{"compound": "cubic GaSc3C (310)", "space_group": "Pm-3m", "method": "r²SCAN", "work function [eV]": 3.11}
{"compound": "HfTa2C2", "space_group": "R-3m", "system": "(0001) surface", "method": "r²SCAN", "work function [eV]": 5.02}
{"compound": "rock-salt europium(II) oxide (210)", "method": "r²SCAN+rVV10", "work function [eV]": 2.33, "experiment": "EuO (Fm-3m): work function = 1.8 eV"}
{"compound": "tetragonal Zr3Ge (110)", "space_group": "P4_2/n", "method": "r²SCAN+rVV10", "work function [eV]": 3.45}
{"compound": "tetragonal Co5Ti4Mg (105)", "space_group": "P4/mmm", "method": "r²SCAN", "work function [eV]": 4.26}
{"compound": "Nb6Si5", "space_group": "Ibam", "system": "(101) surface", "method": "r²SCAN", "work function [eV]": 4.09}
{"compound": "orthorhombic AlTi2HfN (130)", "space_group": "Cmcm", "method": "r²SCAN", "work function [eV]": 3.86}
{"compound": "rhombohedral NbHfC2 (10-14)", "space_group": "R-3m", "method": "r²SCAN+rVV10", "work function [eV]": 3.64}
{"compound": "orthorhombic Au2NaSi (101)", "space_group": "Pnma", "method": "r²SCAN", "work function [eV]": 3.50}
{"compound": "tetragonal Pd3Mn2 (110)", "space_group": "I4/mmm", "method": "r²SCAN", "work function [eV]": 4.41}
{"compound": "MgZn2-type Ni3Mo2Si (11-22)", "method": "r²SCAN", "work function [eV]": 4.51}
{"compound": "LaGdO2", "space_group": "I41/amd", "system": "(101) surface", "method": "r²SCAN", "work function [eV]": 2.18}
{"compound": "Ti2WSi2", "space_group": "P4/mbm", "system": "(201) surface", "method": "r²SCAN", "work function [eV]": 4.59}
{"compound": "orthorhombic Pd4GeSb (012)", "space_group": "Pnma", "method": "r²SCAN", "work function [eV]": 4.56}
{"compound": "hcp yttrium (10-11)", "space_group": "P6_3/mmc", "method": "r²SCAN", "work function [eV]": 3.18, "experiment": "Y (P63/mmc): work function = 3.1 eV (photoelectric measurement)"}
{"compound": "Mo2NiP", "space_group": "P21/m", "system": "(100) surface, no spin", "method": "r²SCAN", "work function [eV]": 4.56}
{"compound": "monoclinic Zr4N3 (101)", "space_group": "C2/m", "method": "r²SCAN", "work function [eV]": 2.97}
{"compound": "tetragonal ZnPdTi4 (102)", "space_group": "P4/mmm", "method": "r²SCAN", "work function [eV]": 4.02}
{"compound": "hexagonal Ag5Ba (20-21)", "space_group": "P6/mmm", "method": "r²SCAN", "work function [eV]": 3.08}
{"compound": "orthorhombic Al2FeVHf2 (010)", "space_group": "Cmcm", "method": "r²SCAN", "work function [eV]": 3.93}
{"compound": "Ho2Nb3Si4", "space_group": "P21/c", "system": "(110) surface", "method": "r²SCAN", "work function [eV]": 2.96}
{"compound": "orthorhombic Cu11Y3 (100)", "space_group": "Immm", "method": "r²SCAN", "work function [eV]": 3.93}
{"compound": "ZrTiC2", "space_group": "R-3m", "system": "(10-14) surface", "method": "r²SCAN", "work function [eV]": 4.28}
{"compound": "tetragonal Ag2Mg3 (107)", "space_group": "I4/mmm", "method": "r²SCAN", "work function [eV]": 3.83}